Computed values

We ran DFT (PBEsol) on Ba2Mn3O5 (#71) and found that its theoretical band gap is 0.00 eV.
We ran rVV10 on HfNbSe2Te2 (P3m1) and found that its theoretical band gap is 0.00 eV.
We ran r2SCAN+D3(BJ) on C6F6 (#14) and found that its theoretical band gap is 3.66 eV. When C6F6 (fluorographene) is measured, the optical gap is 3.8 eV (298 K, sheets dispersed in acetone, band-to-band emission peak, photoluminescence).
When C15 ZrZn2 is calculated with DFT (PBEsol), the theoretical band gap is 0.00 eV. When it is measured, the band gap is 0 eV (cubic Laves, MgCu2 type, a metal, no gap).
When ScHfSb (#129) is calculated with HSEsol, the theoretical band gap is 0.00 eV.
We ran DFT-LDA on Zn2Al (#15) (on the lattice of Ag2Al) and found that its theoretical band gap is 0.00 eV.
When PbZn5Se2Te4 (#156) is calculated with PBEsol0, the theoretical band gap is 1.41 eV.
We ran DFT (PBEsol) on 2H-copper gallium oxide (#194) (-1% uniaxial strain along [0001]) and found that its theoretical band gap is 1.01 eV. Experimentally, unstrained CuGaO2 (phase not stated) has an optical gap of 3.6 eV (direct absorption edge, at F and L points).
When Pt4Te (P-421c) is calculated with hybrid DFT (HSE06), the theoretical band gap is 0.00 eV.
We ran LDA (VWN) on bismuth selenochloride (BiSeCl) (#11) and found that its theoretical band gap is 0.97 eV.
We ran DFT-LDA on Hf3CN2 (#12) (C2/m order with 50% unlike pairs) and found that its theoretical band gap is 0.00 eV.
We ran PBEsol+DMFT on DyRu2BP (#63) (remark: 4f levels left out) and found that its theoretical band gap is 0.00 eV.
We ran r2SCAN0 on Cd2Hg4S3Se3 (#156) (+3.6% biaxial strain in the (0001) plane, other dimensions held) and found that its theoretical band gap is 1.10 eV.
We ran hybrid DFT (HSE06) on Cs2Ca2AsSb (P4mm) (on the lattice of Cs2Sr2AsSb) and found that its theoretical band gap is 1.88 eV.
When KErS2 (#194) is calculated with DFT (PBEsol), the theoretical band gap is 0.15 eV.
When In7PN4Sb2 (R3m) is calculated with hybrid DFT (HSE06), the theoretical band gap is 0.00 eV.
When TaWCoAl6 (#3) is calculated with PBEsol+DMFT, the theoretical band gap is 0.00 eV.
When Zn8S5Se2Te (P3m1) (+1.5% biaxial strain in the (0001) plane) is calculated with PBE0, the theoretical band gap is 1.92 eV.
When carbon oxysulfide (COS) (#160) (+2% biaxial strain in the (10-10) plane, other dimensions held) is calculated with rev-vdW-DF2, the theoretical band gap is 4.59 eV.
We ran hybrid DFT (HSE06) on ScCu2Al3 (#191) and found that its theoretical band gap is 0.00 eV.
When CrPt4Zn (#123) is calculated with SOGGA11 (remark: not the ground state), the theoretical band gap is 0.00 eV.
When Fe3Pt2Ni (C2/m) (at 3 GPa) is calculated with HSE12s, the theoretical band gap is 0.00 eV.
We ran r2SCAN+D4 on C2As2F12N2Te4 (P21/c) and found that its theoretical band gap is 1.70 eV.
We ran WC on USn (#166) (+2.4% uniaxial strain along [0001]) and found that its theoretical band gap is 0.00 eV.
We ran DFT (PBEsol) on CoNiCu3 (#8) and found that its theoretical band gap is 0.00 eV.
We ran vdW-DF-cx on Ba2Ag3Se2Te2 (#139) and found that its theoretical band gap is 0.00 eV.
We ran PBEsol+SOC on HfTiVTe6 (#156) and found that its theoretical band gap is 0.00 eV.
When CsCl-type barium sulphide is calculated with hybrid DFT (HSE06), the theoretical band gap is 2.47 eV. When BaS (Fm-3m) is measured, the band gap is 3.88 eV.
We ran r2SCAN+D3(BJ) on CB4Cl6O (#160) (+1.5% shear strain between [11-20] and [0001]) and found that its theoretical band gap is 4.48 eV.
We ran rev-vdW-DF2 on AgAu2Pb (#36) and found that its theoretical band gap is 0.00 eV.
We ran hybrid DFT (HSE06) on EuAgTeF (#129) (-3% uniaxial strain along [110]) and found that its theoretical band gap is 1.91 eV.
We ran PBEsol+DMFT on Fe2CoGe (#123) and found that its theoretical band gap is 0.00 eV.